DFT-PBE predicts that Sm8NiZn3 (P63mc) has a lattice constant a of 10.26 angstrom and a c-axis lattice parameter of 7.023 angstrom. DFT (LDA) gives rutile (O₂Ti) a lattice constant a of 4.555 angstrom, a c-axis lattice parameter of 2.923 angstrom, a ρ of 4.375 g/cm^3 and an avg. NN distance rNN of 1.932 angstrom. Experimentally, it has a = 4.59, c = 2.96 Å (powder, X-ray diffraction) and a density of 4.26 g/cm³ (rutile, specific gravity).